Simulation summary

Crystal	Symmetry	Case	Theory	Remark	Result	measured
iron metagermanate (FeGeO<sub>3</sub>)	Pmma	-	r2SCAN+rVV10	-	net moment 0.80 μB per atom	-
BaCaAg<sub>2</sub>AsP	C2/m	-	HISS+SOC	doubtful	mean electron mass 0.58 electron masses	-
CaPtAgGe<sub>2</sub>	I-4m2	-	HSE	-	volume 19.6 Å³ per atom	-
MnGa2Se4	I-4	-3.6% biaxial strain in the (001) plane, other dimensions held	mBJ	-	largest spin moment on one atom 4.203 μB	unstrained MnGa2Se4 (I-4): ordered moment 4.8 μB (for Mn, neutron powder diffraction at 4.2 and 3 K)
spinel ZnGa2O4	Fd-3m	-	LDA	-	theoretical smallest direct gap 2.936 eV	-
TiIr<sub>2</sub>Cu	P4/mmm	-	r²SCAN	-	volume 13.7 Å³ per atom	-
PdAuNiSn	P3m1	on the lattice of InAuNiSn	GGA-PBEsol	-	resistivity from phonons at 300 K (in the basal plane) 16.76 μΩ cm; resistivity from phonons at 300 K (along c) 23.21 μΩ cm; electron-phonon coupling constant λ 0.360; electrons' mean free path at 300 K 7.551 nm	-
La<sub>2</sub>RuLi<sub>3</sub>	R-3m	-	SevenNet-0 (machine-learned potential)	-	lowest optical phonon at the zone centre (negative if imaginary) -55.94 cm⁻¹	-
LaMnSi3	I4mm	-	HSE	-	theoretical band gap 0.00 eV	-
Rb2YScS4	P-3m1	-	PET-MAD-S 1.6 (machine-learned potential)	-	elastic constant C44 25.27 GPa; Poisson's ratio (Hill average) 0.256; longitudinal speed of sound in a polycrystal 4.951 km/s; transverse speed of sound in a polycrystal 2.835 km/s; elastic Debye temperature 317.0 K	-
Mg<sub>2</sub>HfTiO<sub>6</sub>	R3	-	SevenNet-l3i5 (machine-learned potential)	-	shear modulus (Hill average) 79.57 GPa; Young's modulus (Hill average) 205.1 GPa; highest zone-centre vibration of the computed cell 744.3 cm⁻¹; energy of mixing from MgTiO3 and MgHfO3 in the R3c structure 13.60 meV/atom; Poisson's ratio (Hill average) 0.289; longitudinal speed of sound in a polycrystal 6.921 km/s	-
diphosphorus triselenide (P<sub>2</sub>Se<sub>3</sub>)	P-3m1	at the lattice parameters of As<sub>2</sub>Se<sub>3</sub>	rev-vdW-DF2	without LO-TO splitting	top optical phonon 321 cm⁻¹	-
Fe<sub>2</sub>Al<sub>3</sub>Ga	C2	+1% biaxial strain parallel to (001), zero out-of-plane strain	HSE	-	theoretical smallest direct gap 1.083 eV; energy relative to the unstrained cell 2.847 meV/atom; mean in-plane stress, positive in tension 3.588 GPa	-
Ag₄TiGeS₆	P1	-	PET-OMAD-S (machine-learned potential)	-	transverse speed of sound in a polycrystal 1.624 km/s; elastic Debye temperature 196.8 K	-
ScAl<sub>2</sub>N<sub>3</sub>	P-6m2	+0.75% [1-100] uniaxial strain	HSE	-	theoretical band gap 3.71 eV	-
Ti<sub>2</sub>PtNiAl<sub>2</sub>	P-6m2	-	GGA-PBEsol	-	energy of formation -0.71 eV per atom	-
PbF2	Fm-3m	-	GGA-PBEsol	-	bulk modulus 77 GPa	bulk modulus 61 GPa (fluorite, mean cation polyhedral modulus, equals crystal's by symmetry)
Mg4SnSe2Te3	R3m	+2% biaxial strain in the (0001) plane	r²SCAN	-	energy relative to the unstrained cell 6.175 meV/atom; mean in-plane stress, positive in tension 1.910 GPa	-
hexagonal CoNiP	P-62m	-	MACE-MPA-0 (machine-learned potential)	-	volume 10.8 Å³ per atom	-
GaAlSb<sub>2</sub>	Pmm2	-	GGA-PBEsol	without LO-TO splitting	top optical phonon 324 cm⁻¹	-
CsSrAs	P4/nmm	-	r²SCAN	-	volume 41.7 Å³ per atom	-
CaIn<sub>3</sub>	Pm-3m	-	GGA-PBEsol	-	energy of formation -0.37 eV per atom	-
LuScS<sub>2</sub>O<sub>6</sub>ClF	Pm	-	GGA-PBEsol	-	hole mass (harmonic mean over directions) 3.139 m_e; shear modulus (Hill average) 23.45 GPa; Young's modulus (Hill average) 61.07 GPa; highest zone-centre vibration of the computed cell 1030 cm⁻¹; Poisson's ratio (Hill average) 0.302; longitudinal speed of sound in a polycrystal 4.721 km/s	-
Ti<sub>3</sub>HfCu<sub>2</sub>	P4/mmm	at the lattice parameters of Sc<sub>3</sub>HfCu<sub>2</sub>	optPBE-vdW	-	theoretical band gap 0.00 eV	-
NaAlS<sub>2</sub>	P-3m1	-	GGA-PBEsol	-	mean electron mass 0.46 electron masses	-
LiScSTe	Cc	-	r2SCAN+D3(BJ)-ATM	-	mean electron mass 1.19 electron masses	-
Cu4Zn2Ge2Se5S3	P1	-	r²SCAN	-	volume 20.5 Å³ per atom	-
TiSn<sub>2</sub>S<sub>6</sub>	P-31m	-	rVV10	-	lowest optical phonon at the zone centre (negative if imaginary) -90.65 cm⁻¹	-
In<sub>2</sub>AlPAs<sub>2</sub>	Cm	-	r2SCAN+D3(BJ)+SOC	-	volume 25.2 Å³ per atom	-
TaMo<sub>3</sub>CN<sub>3</sub>	P3m1	-	GGA-PBEsol	-	bulk modulus 259 GPa	-
AcScTeO<sub>6</sub>	P312	+2% [0001] uniaxial strain	r2SCANh	-	theoretical smallest direct gap 4.655 eV; energy relative to the unstrained cell 2.153 meV/atom; uniaxial stress, positive in tension 2.382 GPa	-
Sn<sub>6</sub>STe<sub>5</sub>	P-3m1	-	LC-ωPBE	-	theoretical band gap 3.50 eV	-